DFT results

Task: estimate the PET-OMat-S+D3(BJ) (machine-learned potential) result for AsI3 in P63 (on the lattice of PI3).
Answer: lowest ω_opt(Γ) (< 0 if imaginary) 34.17 cm^-1

Task: estimate the DFT-PBEsol result for lithium hydride in #225 (-1% biaxial strain parallel to (001)).
Answer: strain energy per atom 0.758 meV per atom and average in-plane normal stress (+ tensile, − compressive) -1.057 GPa

Task: estimate the DFT-r2SCAN result for Mg3Cd3Sn2O8 in #25 (keeping the Mg3Cd3Zn2O8 lattice).
Answer: electronic DOS in a window of about ±0.4 eV centered on the Fermi energy 0.156 states/eV per atom

Q: What does vdW-DF-C09 give for Co2PtNi in Cmmm (-0.75% uniaxial strain along [001])?
A: The electronic DOS in a window of about ±0.2 eV centered on the Fermi energy is 1.108 states/eV per atom, the avg. Fermi velocity v_F is 3.236 10⁵ m/s, the degree of spin polarisation around E_F is -65.95 % and the maximum local spin moment is 1.628 μB.

Experiment gives unstrained NbMnP (orthorhombic Pnma) an ordered moment of 1.2 μB (for Mn, earlier magnetic structure determination).
Q: What does DFT-PBEsol give for NbMnP in #62 (-3% uniaxial deformation along [010])?
A: The electronic DOS in a window of about ±0.4 eV centered on the Fermi energy is 0.769 states/eV per atom, the degree of spin polarisation around E_F is -40.19 % and the maximum local spin moment is 1.269 μB.

When Mg2Sn (Fm-3m) is measured, the volume is 25.73 Å³/atom (diffraction).
Task: estimate the LAK result for antifluorite dimagnesium stannide in #225.
Answer: cell volume per atom 26.5 Å3/atom

As measured, CuBr (F-43m) has a band gap of 2.91 eV (zinc blende, 300 K).
Task: estimate the DFT-r2SCAN result for gamma-CuBr in F-43m.
Answer: calculated minimum direct energy gap 0.865 eV

Q: What does WC give for NiZnTi2O6 in R3 (-1% uniaxial strain along [1-100])?
A: The net magnetic moment μ is 0.20 μB/atom.